Calculated properties

Cu(Au) in tetragonal BiAu2Sr2 [No. 127] (1 out of 12) was studied in r2SCAN, where its lattice constant a equals 8.159 Å, its lattice constant c equals 4.297 Å, its mean distance from the doped site to its nearest neighbour equals 2.566 Å and its change in volume per atom equals -0.220 %.

Within r2SCAN, Ag(Ir) in tetragonal IrHf2 [No. 140] (with 12.5% silver) is found to have a lattice constant a of 6.467 Å, a lattice constant c of 5.684 Å, a mean distance from the doped site to its 10 nearest neighbours of 2.840 Å and a change in volume per atom of 0.355 %.

Within HSE06, Rb4AuI2Cl [P2/m] is found to have a lattice constant a of 8.786 Å, a lattice constant b of 5.063 Å and a lattice constant c of 8.801 Å.

tetragonal Hg19Rb5 [No. 87] was studied in r2SCAN, where its lattice constant a equals 11.83 Å and its lattice constant c equals 10.88 Å. In experiments on Hg19Rb5 (I4/m), a = 11.561, c = 10.51 Å (defect BaAl4 type, tetragonal).

LiLa2RuO6 [P21/c] was studied in r2SCAN (remark: not the ground state), where its lattice constant a equals 5.548 Å, its lattice constant b equals 5.648 Å and its lattice constant c equals 9.599 Å. Experiment gives LiLa2RuO6 (P21/c) a = 5.556, b = 5.598 Å (powder, 300 K, neutron diffraction, on the paper's own axes).

P(O) (site 1 of 3) in high-pressure UO3 (1 out of 24) was studied in PBEsol, where its lattice constant a equals 5.228 Å, its lattice constant b equals 5.474 Å, its lattice constant c equals 7.548 Å, its mean distance from the doped site to its nearest neighbour equals 1.626 Å and its change in volume per atom equals 2.375 %.

Within r2SCAN, Sc(Nb) (site 4 of 4) in cubic RhNb15 [No. 221] (1 out of 30) is found to have a lattice constant a of 6.574 Å, a mean distance from the doped site to its 8 nearest neighbours of 2.894 Å and a change in volume per atom of 0.643 %.

Within r2SCAN, Sn(In) (site 2 of 2) in tetragonal ordered Y3In0.75Al0.25 [No. 123] (1 out of 6) is found to have a lattice constant a of 4.837 Å, a lattice constant c of 19.37 Å, a mean distance from the doped site to its 12 nearest neighbours of 3.425 Å and a change in volume per atom of -0.273 %.

IrZn8 [I4/mmm] was studied in r2SCAN, where its lattice constant a equals 8.169 Å, its lattice constant c equals 3.734 Å, its density equals 9.533 g/cm³, its mean distance to the nearest neighbour equals 2.671 Å and its shortest distance between two atoms equals 2.667 Å.

Within r2SCAN, W(Cu) in chalcopyrite InCuSe2 [No. 122] (with 25% tungsten) is found to have a lattice constant a of 5.963 Å, a lattice constant c of 11.69 Å, a mean distance from the doped site to its 4 nearest neighbours of 2.395 Å and a change in volume per atom of 5.697 %.

Within PBEsol, cubic RhFe4Nb [No. 216] is found to have a lattice constant a of 6.624 Å.

Within r2SCAN, tetragonal ordered Ga0.25Al0.75N [No. 121] is found to have a lattice constant a of 4.402 Å and a lattice constant c of 8.800 Å.

Within r2SCAN, tetragonal RhBaSbF [No. 129] is found to have a lattice constant a of 4.443 Å, a lattice constant c of 9.295 Å, a density of 6.895 g/cm³, a mean distance to the nearest neighbour of 2.627 Å and a mean distance from Rh to its 4 nearest neighbours of 2.599 Å.

Within r2SCAN, Ge(As) in hexagonal NaRb2As [No. 194] (1 out of 8) is found to have a lattice constant a of 5.470 Å, a lattice constant c of 11.21 Å, a mean distance from the doped site to its 3 nearest neighbours of 3.220 Å and a change in volume per atom of 1.143 %.

Within r2SCAN, Sc2CoGa [Fm-3m] (remark: not the ground state) is found to have a lattice constant a of 6.533 Å.

Within r2SCAN, K substituting for Ca (6-fold site) in Ca4PdO6 [R-3c] (1 in 16) is found to have a lattice constant a of 9.251 Å, a lattice constant c of 11.36 Å, a mean distance from the doped site to its 6 nearest neighbours of 2.482 Å and a change in volume per atom of 0.918 %.